## MnFe2Co2Ni7 (Pmmm), Cu substituting for Ni (site 2 of 5), 14.3% Cu
PBE results
lattice parameter a: 3.549 Å
unit cell dimension b: 3.620 Å
c lattice constant: 10.53 Å
doped-site bond distance d$_{avg}$, averaged over the 12 nearest neighbours: 2.545 Å
atomic volume change ΔΩ/Ω$_0$: 0.832 %

## Zn2PBr (P3m1), Te substituting for P, 1 in 9
r2SCAN results
lattice parameter a: 4.036 Å
c lattice constant: 6.960 Å
doped-site bond distance d$_{avg}$, averaged over the 4 nearest neighbours: 2.623 Å
atomic volume change ΔΩ/Ω$_0$: 2.392 %

## TaWMo2 (P2/m), Ti substituting for W, 12.5% Ti
r2SCAN results
lattice parameter a: 2.779 Å
unit cell dimension b: 4.483 Å
c lattice constant: 5.294 Å
doped-site bond distance d$_{avg}$, averaged over the 8 nearest neighbours: 2.776 Å
atomic volume change ΔΩ/Ω$_0$: -0.028 %

## GaAl$_3$N$_4$ (P$\bar{4}$3m, #215), O$_{N}$ center, 1/16 substitution
PBEsol results
lattice parameter a: 4.415 Å
doped-site bond distance d$_{avg}$, averaged over the 4 nearest neighbours: 1.984 Å
atomic volume change ΔΩ/Ω$_0$: 0.412 %

## Hf$_3$ZrSe$_8$ (P2/m, #10), P$_{Se}$ center (site 3 of 4), 1/16 substitution
PBE+D3(BJ) results
lattice parameter a: 6.433 Å
unit cell dimension b: 3.715 Å
c lattice constant: 11.97 Å
doped-site bond distance d$_{avg}$, averaged over the 3 nearest neighbours: 2.551 Å
atomic volume change ΔΩ/Ω$_0$: -1.934 %

## FePCl (Pmn2$_1$, #31)
PBE results
lattice parameter a: 3.301 Å
unit cell dimension b: 5.172 Å
c lattice constant: 5.444 Å

## ferroelectric LiTaO3 (R3c), W substituting for Ta, 1 in 8
PBE results
lattice parameter a: 5.195 Å
c lattice constant: 13.89 Å
doped-site bond distance d$_{avg}$, averaged over the 6 nearest neighbours: 1.964 Å
atomic volume change ΔΩ/Ω$_0$: -0.187 %

## Ba$_2$ZrTiO$_6$ (Fm$\bar{3}$m, #225)
PBE results
lattice parameter a: 8.242 Å

## tin diselenide (SnSe$_2$) (I4$_1$/amd, #141)
PBE results
lattice parameter a: 7.831 Å
c lattice constant: 11.04 Å

## magnesium germanium nitride (MgGeN$_2$) (P3m1, #156)
PBEsol results
lattice parameter a: 3.209 Å
c lattice constant: 5.372 Å
ρ: 4.330 g cm⁻³
average nearest-neighbor distance: 1.876 Å
min. internuclear distance: 1.761 Å
experimental value: MgGeN2 (Pna21): density = 4.41 g/cm³ (X-ray density, X-ray powder diffraction)

## AlIn$_5$As$_6$ (Cm, #8)
PBEsol results
lattice parameter a: 7.367 Å
unit cell dimension b: 12.76 Å
c lattice constant: 7.371 Å
ρ: 5.339 g cm⁻³
average nearest-neighbor distance: 2.559 Å
lattice angle β of the conventional cell: 109.4 °

## PdPtTe$_2$ (C2/m, #12)
PBE results
lattice parameter a: 13.71 Å
unit cell dimension b: 4.034 Å
c lattice constant: 6.968 Å
ρ: 9.739 g cm⁻³
average nearest-neighbor distance: 2.622 Å
lattice angle β of the conventional cell: 99.84 °

## Cd$_5$SeTe$_4$ (Cm, #8), Sb$_{Te}$ center (site 3 of 4), 1/12 substitution
PBE results
lattice parameter a: 15.33 Å
unit cell dimension b: 4.603 Å
c lattice constant: 11.32 Å
doped-site bond distance d$_{avg}$, averaged over the 4 nearest neighbours: 2.785 Å
atomic volume change ΔΩ/Ω$_0$: -0.177 %

## Mo2S3Se (P-6m2), Fe substituting for Mo (site 1 of 3), 1 in 12
PBE+D3(BJ) results
lattice parameter a: 3.172 Å
c lattice constant: 24.42 Å
doped-site bond distance d$_{avg}$, averaged over the 6 nearest neighbours: 2.370 Å
atomic volume change ΔΩ/Ω$_0$: -0.620 %

## Al$_4$HfZrC$_5$ (Cm, #8), Si$_{C}$ center (site 5 of 5), 1/15 substitution
PBE results
lattice parameter a: 5.859 Å
unit cell dimension b: 3.382 Å
c lattice constant: 13.91 Å
doped-site bond distance d$_{avg}$, averaged over the 6 nearest neighbours: 2.536 Å
atomic volume change ΔΩ/Ω$_0$: 3.026 %

## PbGe3SeSTe2 (#6), Br substituting for Se, substituted fraction x = 1/4
PBE results
lattice parameter a: 6.151 Å
unit cell dimension b: 4.178 Å
c lattice constant: 8.631 Å
doped-site bond distance d$_{avg}$, averaged over the 6 nearest neighbours: 3.147 Å
atomic volume change ΔΩ/Ω$_0$: 0.974 %

## Ta$_3$Ga$_2$ (P4/mbm, #127), Pb$_{Ga}$ center, 1/12 substitution
PBE results
lattice parameter a: 6.973 Å
c lattice constant: 3.539 Å
doped-site bond distance d$_{avg}$, averaged over the 9 nearest neighbours: 2.811 Å
atomic volume change ΔΩ/Ω$_0$: 1.988 %

## RbYCdN$_2$ (Pmm2, #25)
PBEsol results
lattice parameter a: 4.163 Å
unit cell dimension b: 4.165 Å
c lattice constant: 6.605 Å

## WCo2Ni2Si7 (R3m), Ga substituting for Si (next to 1 Co, 3 Ni, 3 Si and 3 W), 14.3% Ga
PBEsol results
lattice parameter a: 3.827 Å
c lattice constant: 37.54 Å
doped-site bond distance d$_{avg}$, averaged over the 10 nearest neighbours: 2.607 Å
atomic volume change ΔΩ/Ω$_0$: 0.951 %

## GaAlAs$_2$ (Cm, #8), Zn$_{Ga}$ center (site 2 of 2), 1/9 substitution
r2SCAN results
lattice parameter a: 6.953 Å
unit cell dimension b: 12.01 Å
c lattice constant: 6.963 Å
doped-site bond distance d$_{avg}$, averaged over the 4 nearest neighbours: 2.444 Å
atomic volume change ΔΩ/Ω$_0$: -0.121 %

## 2H-germanium
PBE results
lattice parameter a: 4.063 Å
c lattice constant: 6.697 Å
ρ: 5.038 g cm⁻³
average nearest-neighbor distance: 2.492 Å
minimum interatomic distance excluding H atoms: 2.492 Å
experimental value: Ge (P63/mmc): a = 3.986, c = 6.577 Å (nanostructure, synchrotron X-ray diffraction); Ge (cubic, Fd-3m): density = 5.323 g/cm³ (298 K)

## malayaite (CaSnSiO$_5$)
PBEsol results
lattice parameter a: 6.695 Å
unit cell dimension b: 8.922 Å
c lattice constant: 7.174 Å
ρ: 4.509 g cm⁻³
average nearest-neighbor distance: 1.799 Å
lattice angle β of the conventional cell: 113.4 °
experimental value: a = 6.668 Å (X-ray diffraction, on the paper's own axes), density = 4.3 g/cm³ (malayaite)

## A15 Ta3Au (Pm-3n), Zn substituting for Au, 25% Zn
PBEsol results
lattice parameter a: 5.162 Å
doped-site bond distance d$_{avg}$, averaged over the 12 nearest neighbours: 2.791 Å
atomic volume change ΔΩ/Ω$_0$: -0.588 %

## BaCr$_2$As$_2$ (I4/mmm, #139)
PBEsol results
remark: not the ground state
lattice parameter a: 4.031 Å
c lattice constant: 12.85 Å
ρ: 6.222 g cm⁻³
average nearest-neighbor distance: 2.617 Å
min. internuclear distance: 2.418 Å
experimental value: a = 3.963, c = 13.6 Å (tetragonal ThCr2Si2 type, literature experimental lattice parameter)